DFT results

DFT (PBEsol) predicts that InGaN₂ (space group No. 160) (under 1 GPa) has a V/N of 13.3 Å3/atom. DFT (PBE) gives CuAl3 (space group R-3m) (+1% biaxial strain in the (11-20) plane) a lattice parameter c of 26.41 Å, a density of 3.924 g/cm3, a mean nearest-neighbor separation of 2.663 Å, a minimum distance from Cu to its nearest neighbors of 2.617 Å and a largest Cu–ligand distance in the first coordination shell of 2.847 Å. LDA+U predicts that CdZnO₂ (space group No. 115) (biaxial ε_∥ = +1.2%, (001) plane) (remark: doubtful: so small a gap may close between the k-points) has a calculated energy band gap of 0.07 eV. Stillinger-Weber (force field) predicts that Zn6SSe3Te2 (space group P3m1) has a V/N of 24.3 Å3/atom. DFT (r2SCAN) predicts that K₃MnSn₂O₇ (space group No. 15) has a maximum site-projected spin moment of 3.630 μ_B. DFT (PBE) gives Hf₂Zr₅N₇ (space group No. 12) (biaxial ε_∥ = +2.4%, (010) plane) a near-Fermi-level density of states (DOS, window half-width ≈ 0.4 eV) of 0.319 states/eV per atom, an elastic strain energy of 20.00 meV per atom and an average in-plane stress (tensile positive) of 10.64 GPa. PET-OMAD-S (machine-learned potential) gives In₂AuP₃ (space group No. 156) a V/N of 23.6 Å3/atom. PBE+U predicts that Rb₄Cu₃VF₁₂ (space group No. 139) has a ΔE_f of -2.58 eV per atom. revTPSS gives triiron aluminide (space group No. 194) (under 12 GPa) (remark: doubtful: it includes the strain energy of another functional's geometry) an enthalpy with the Fm3̄m phase taken as zero of 37.31 meV per atom. PBE+D3(BJ) gives Al2AsPO8 (space group P222) a V/N of 14.6 Å3/atom. DFT (r2SCAN) predicts that AgCrS2 (space group R3m) (+2% uniaxial strain along [0001]) has an a of 3.505 Å, a lattice parameter c of 20.76 Å, a density of 5.051 g/cm3, a mean nearest-neighbor separation of 2.416 Å, a minimum distance from Cr to its nearest neighbors of 2.392 Å and a largest Cr–ligand distance in the first coordination shell of 2.444 Å. Experimentally, unstrained AgCrS2 (R3m) has a = 3.496, c = 20.53 Å (diffraction). LAK predicts that BaSrZrSnO6 (space group F-43m) (remark: doubtful) has a harmonic mean of the directional hole effective masses of 1.263 m0.